## Cr2HgS4 (#227), -2% uniaxial strain along [001]
GGA-PBEsol results
net magnetic moment: 0.85 μB per atom
expt.: unstrained Cr2HgS4 (spinel, Fd-3m): saturation moment per atom = 0.78 μB (in a saturating field, metamagnetic, spiral order in zero field)

## Ga2LaPd (#65), -2% uniaxial strain along [001]
MACE-MPA-0 (machine-learned potential) results
volume: 21.5 Å³ per atom

## HfN3Ti2 (#139)
SevenNet-0 (machine-learned potential) results
bulk modulus: 288 GPa

## Cl2CsIn (#63), +3% shear strain between [100] and [001]
GGA-PBE results
computed smallest direct gap: 1.957 eV

## Al3N7Sc3Y (#160), +2.4% biaxial strain in the (0001) plane
PET-MAD-S 1.6 (machine-learned potential) results
energy relative to the unstrained cell: 18.36 meV/atom
mean in-plane stress, positive in tension: 11.29 GPa

## ordered Hf0.5Zr0.5O2 (#115)
revTPSS results
volume: 11.2 Å³ per atom

## ordered Ga0.5Al0.5N (#156)
GGA-PBEsol results
remark: without LO-TO splitting
highest zone-center phonon frequency: 767 cm⁻¹

## Cu2InO4Sc (#12), -4.5% biaxial strain in the (010) plane
GGA-PBEsol results
computed smallest direct gap: 1.425 eV

## Pt (Fm-3m)
RPBE results
density of states within about 0.2 eV of the Fermi level: 1.873 states/eV per atom
mean Fermi velocity: 4.118 10⁵ m/s

## IrNiSi2V2 (#160)
GGA-PBE results
remark: doubtful: it includes the strain energy of another functional's geometry
formation energy: -0.18 eV per atom

## La3Tl (Pm-3m)
r²SCAN+D3(BJ) results
density of states within about 0.2 eV of the Fermi level: 1.381 states/eV per atom

## CoPdSi (#216)
GGA-PBE results
computed band gap: 0.00 eV

## ClNSn2 (#166)
LDA results
elastic constant C13: 63.37 GPa
elastic constant C33: 159.7 GPa
elastic constant C44: 28.74 GPa
Poisson's ratio (Hill average): 0.360
longitudinal speed of sound in a polycrystal: 3.937 km/s
transverse speed of sound in a polycrystal: 1.841 km/s

## costibite CoSSb (#31), -3% biaxial strain in the (100) plane
GGA-PBEsol results
energy relative to the unstrained cell: 26.52 meV/atom
mean in-plane stress, positive in tension: -8.968 GPa

## Al4As5In2P (#8), on the lattice of Ga2Al4PAs5
GGA-PBEsol results
mean distance to the nearest neighbour: 2.402 Å
mean distance from the In site to its 4 nearest neighbours: 2.532 Å

## rhombohedral BaO3Ti (#160), +1% biaxial strain in the (0001) plane
MACE-MPA-0 (machine-learned potential) results
volume: 13.7 Å³ per atom
expt.: unstrained BaO3Ti (R3m): volume = 12.84 Å³/atom (diffraction)